Cd2InBi5 in Cm by r2SCAN+rVV10 -> volume 29.6 Å³ per atom
beta-Mg2Si by r2SCAN -> volume 21.1 Å³ per atom; vs expt.: volume 21.22 Å³/atom (diffraction)
Y2Pt2In in P4/mbm by r2SCAN -> volume 22.0 Å³ per atom
stannite Cu2ZnSiTe4 by r2SCANh -> volume 26.5 Å³ per atom
Zn2Ge2AsP3 in C2 by r2SCAN -> volume 20.5 Å³ per atom
FePd5 in Cmmm by r2SCAN -> volume 14.6 Å³ per atom
zinc-blende ZnS in F-43m by r2SCAN+rVV10 -> volume 19.4 Å³ per atom; vs expt.: volume 19.84 Å³/atom (diffraction)
BaMg5Pd2 in Immm by r2SCAN+rVV10 -> volume 23.6 Å³ per atom
AgZn2AlTe4 in I-42m by HSE06 -> volume 29.9 Å³ per atom
CuIn3Sb2Te2 in P-4m2 by r2SCANh -> volume 32.5 Å³ per atom
Cu2AlBS4 in I-4 by r2SCAN -> volume 16.1 Å³ per atom
Na2N2F in R-3m by r2SCAN -> volume 12.7 Å³ per atom
Na4Ni(PO4)2 in P21/c by r2SCAN+U -> volume 13.0 Å³ per atom
MoRuBe in Pnma by r2SCAN+rVV10 -> volume 12.2 Å³ per atom
Zr5N2 in C2/c by r2SCAN -> volume 17.4 Å³ per atom
Li2GeF6 in P42/mnm by r2SCAN0 -> volume 9.9 Å³ per atom; vs expt.: Li2GeF6 (P321): volume 10.48 Å³/atom (diffraction)
Rb2MgTe2 in Ibam by r2SCAN -> volume 41.2 Å³ per atom
Cu2SiSe3 in Cc by r2SCAN+rVV10 -> volume 20.4 Å³ per atom
Ca2SeBr2 in P-3m1 by HSE06+D3 -> volume 28.5 Å³ per atom
BaGeTeO6 in P312 by r2SCAN+U -> volume 14.7 Å³ per atom
BaGaF5 in P212121 by r2SCAN+rVV10 -> volume 13.6 Å³ per atom; vs expt.: volume 14.02 Å³/atom (diffraction)
orthorhombic YF3 in Pnma by HSE06 -> volume 12.4 Å³ per atom; vs expt.: volume 11.96 Å³/atom (diffraction)
Rh5Sn in Cmmm by r2SCAN -> volume 14.7 Å³ per atom
ordered Mg0.5Zn0.5Al in Cmcm by r2SCAN -> volume 17.4 Å³ per atom
V2WCr in Immm by PBEsol -> volume 13.1 Å³ per atom
NiSbAs in Pmn21 by r2SCAN+rVV10 -> volume 18.4 Å³ per atom
SrGe2O5 in Cmce by r2SCAN -> volume 11.4 Å³ per atom
AsTeSe3 in P21/m by r2SCAN+rVV10 -> volume 26.3 Å³ per atom
Ag2Ga2TeSe3 in C2 by HSE06 -> volume 26.5 Å³ per atom
CaTi4O9 in P4/n by HSE06 -> volume 12.7 Å³ per atom
Ag6Pb3ZnFe2S12 in I-4 by r2SCAN -> volume 23.9 Å³ per atom
BaCa5O6 in C2/m by r2SCAN -> volume 15.0 Å³ per atom